cubic CdTe, (001) plane strained biaxially by -1% by DFT (LDA) → average volume per atom 32.4 Å³/atom; vs experimental value: unstrained CdTe (F-43m): volume = 34.01 Å³/atom (diffraction)
ZnHgSe2 (space group P-4m2) by Stillinger-Weber (force field) → average volume per atom 25.3 Å³/atom
GaBP2 (space group P-4m2), -1% biaxial strain in the (001) plane by optB88-vdW → average volume per atom 15.7 Å³/atom
marcasite FeS2 (space group Pnnm) by DFT (LDA) → average volume per atom 12.9 Å³/atom; vs experimental value: volume = 13.61 Å³/atom (diffraction)
ZrWAlC (space group P-6m2) by DFT-r2SCAN → average volume per atom 15.0 Å³/atom
tetragonal Pt<sub>2</sub>Si (space group I4/mmm), at p = 5 GPa by DFT-r2SCAN → average volume per atom 15.2 Å³/atom; vs experimental value: Pt2Si (I4/mmm) at ambient pressure: volume = 15.49 Å³/atom (diffraction)
tetragonal TiSiO<sub>4</sub> (space group I-4m2) by DFT-PBEsol → average volume per atom 20.6 Å³/atom
ferroelectric LiNbO<sub>3</sub>, at p = 4 GPa by PET-OMAD-S (machine-learned potential) → average volume per atom 10.2 Å³/atom; vs experimental value: LiNbO3 (R3c) at ambient pressure: volume = 10.63 Å³/atom (293 K, diffraction)
tetragonal TaRhAl<sub>2</sub> (space group P4/mmm) by PW91 → average volume per atom 15.4 Å³/atom
tetragonal AlPO<sub>4</sub> (space group I-4) by r²SCAN+D4 → average volume per atom 14.9 Å³/atom; vs experimental value: AlPO4 (P3121): volume = 12.89 Å³/atom (diffraction)
ZnSiN2 (space group R3m), +1.5% biaxial strain in the (0001) plane by SevenNet-l3i5+D3(BJ) (machine-learned potential) → average volume per atom 10.7 Å³/atom
wurtzite CdSe by Stillinger-Weber (force field) → average volume per atom 27.7 Å³/atom; vs experimental value: volume = 28.05 Å³/atom (diffraction)
AuIn2 (space group Fm-3m), +0.5% uniaxial strain along [001] by DFT-r2SCAN → average volume per atom 23.7 Å³/atom; vs experimental value: unstrained AuIn2 (Fm-3m): volume = 22.91 Å³/atom (diffraction)
tetragonal ordered PbTe<sub>0.5</sub>Se<sub>0.5</sub> (space group P4/mmm) by DFT (LDA) → average volume per atom 30.6 Å³/atom
rhombohedral LiHF<sub>2</sub> (space group R-3m) by r²SCAN+D3(BJ) → average volume per atom 8.3 Å³/atom
antifluorite Na<sub>2</sub>O, at p = 5 GPa by PET-OMAD-S (machine-learned potential) → average volume per atom 13.0 Å³/atom; vs experimental value: Na2O (Fm-3m) at ambient pressure: volume = 14.25 Å³/atom (diffraction)